Simulation summary

crystal  space group  system  theory  remark  result  lab value
Ge$_5$Si  P2$_1$  substitutional tin on the germanium site (SnGe) (site 2 of 5), 1 in 20  optB88-vdW  doubtful: it includes the strain energy of another functional's geometry  energy of substitution 0.32 eV  -
FePt2Pd2Ni3  P2/m  -  DFT (r2SCAN)  -  E$_f$ -0.08 eV per atom  -
NiCu$_8$Al$_3$  C2  substitutional lithium on the copper site (LiCu) (site 5 of 5), 1 in 32  r2SCAN+SOC  doubtful: it includes the strain energy of another functional's geometry  energy of substitution 0.11 eV  -
Ta$_3$Au  P4/mmm  neutral tantalum-on-gold antisite defect (TaAu), 32-atom cell, Ta-rich  OFR2  doubtful: it includes the strain energy of another functional's geometry  formation energy E$_f$ -0.11 eV  -
LiCu$_2$SbSe$_4$  I$\bar{4}$2m  -  hybrid DFT (HSE06)  -  calculated gap between the highest occupied and lowest unoccupied levels 0.938 eV  -
(001)-oriented ScSe$_2$ surface  C2/m  20.9 Å film  DFT (LDA)  -  E$_{vac}$ − E$_{VBM}$ 5.21 eV  -
InAlO3  R3  -  DD-RSH-CAM  -  calculated widest band gap in the vicinity of the Fermi level 5.664 eV; calculated gap between the highest occupied and lowest unoccupied levels 5.664 eV  -
Cd2SeTe  P3m1  neutral Cd vacancy (next to 1 Se and 3 Te), 36-atom cell  DFT (r2SCAN)  -  average displacement of first-nearest-neighbor atoms away from the defect site -0.283 Å; maximum atomic displacement in the host lattice 0.314 Å  -
Mg6RhAg  C2/m  In substituting for Mg (13-fold site), 1 in 24  DFT (LDA)  doubtful: it includes the strain energy of another functional's geometry  energy of substitution -0.13 eV  -
MoWCo$_3$Pt$_4$  Cm  -  DFT (r2SCAN)  -  magnetic moment per atom 0.43 Bohr magnetons per atom  -
BaGaAl  P4/nmm  substitutional mercury on the gallium site (HgGa), 1 in 8  DFT (r2SCAN)  doubtful: the k-mesh, or the interpolation on it, may be too coarse  a 4.533 Å; length of lattice vector c 8.222 Å; volume change per atom 0.692 %  -
Cs$_2$LiFeCl$_6$  -  (110)-oriented slab, about 14 Å thick  DFT-PBEsol  not the ground state  E$_{vac}$ − E$_{VBM}$ 6.15 eV  -
(110)-oriented WPt$_5$Zn$_4$ surface  P4/mmm  3.9 Å film  DFT (r2SCAN)  -  mean distance to the closest neighbouring atom 2.640 Å; slab thickness between the outermost nuclei 2.163 Å; minimum nearest-neighbour distance 2.547 Å  -
(101)-oriented V$_4$SiSb$_2$ surface  I4/mcm  10.5 Å film  r2SCAN+D3(BJ)  -  calculated energy band gap 0.00 eV  -
Ti$_2$WC$_2$  R3m  substitutional niobium on the titanium site (NbTi) (3-fold site), 1 in 14  DFT (r2SCAN)  -  energy of substitution 0.38 eV  -
CuAg$_4$Au$_3$Al  Cm  -  DFT-PBEsol  -  N(E) within ~0.4 eV of E$_F$ 0.291 states/eV per atom; Ag$_4$Au$_4$Al–Cu$_4$Ag$_4$Al mixing energy (Cm endmembers as reference) -17.69 meV per atom  -
wolframite-type ScNbO$_4$  -  substitutional silver on the scandium site (AgSc), 1 in 4  DFT (r2SCAN)  -  total magnetic moment per cell 2 Bohr magnetons; maximum local spin moment 0.794 Bohr magnetons  -
Zr$_6$IrSb$_2$  P31m  neutral missing antimony atom (VSb), 27-atom cell, from the pure elements  DFT-PBEsol  -  formation energy E$_f$ 4.47 eV  -
FePbO$_3$  R$\bar{3}$  isolated sheet, 1 layer  DFT (LDA)  -  magnetic moment per atom 0.40 Bohr magnetons per atom  -
rock-salt TiC  Fm-3m  -  DFT-PBEsol  -  volume 9.9 Å³ per atom  volume = 10.13 Å³/atom (diffraction)
ordered Cd$_{0.625}$Zn$_{0.375}$Se  P3m1  neutral cadmium-on-zinc antisite defect (CdZn) (site 3 of 3), 48-atom cell  hybrid DFT (HSE06)  -  average displacement of first-nearest-neighbor atoms away from the defect site 0.144 Å; maximum atomic displacement in the host lattice 0.153 Å  -
(010)-oriented Y$_2$Se$_2$Te surface  Immm  8.4 Å film  DFT (r2SCAN)  -  surface energy 0.41 J m-2  -
MnCo$_4$Ge$_6$  I$\bar{4}$2m  substitutional tin on the germanium site (SnGe) (4-fold site), 1 in 18  DFT (r2SCAN)  -  energy of substitution 0.67 eV  -
Cs$_2$CdNiF$_6$  Fm$\bar{3}$m  neutral missing cesium atom (VCs), 30-atom cell, from the pure elements  hybrid DFT (HSE06)  not the ground state; doubtful: it includes the strain energy of another functional's geometry  formation energy E$_f$ 6.18 eV  -